As measured, Cr3Te4 (C2/m) has a bulk modulus of 43 GPa (powder, synchrotron XRD in diamond anvil cell to 30 GPa). At the r2SCAN meta-GGA level, Cr3Te4 [C2/m] shows a bulk modulus of 53 GPa.

According to r2SCAN meta-GGA, rock-salt PaN has a bulk modulus of 234 GPa.

In the lab, Ni(SCN)2 (C2/m) shows a bulk modulus of 17 GPa (295 K, synchrotron powder XRD to 4 kbar). At the r²SCAN+rVV10 level, Ni(SCN)2 [C2/m] shows a bulk modulus of 30 GPa.

According to r2SCAN meta-GGA, AlGaHgO<sub>4</sub> [Imma, #74] has a bulk modulus of 181 GPa.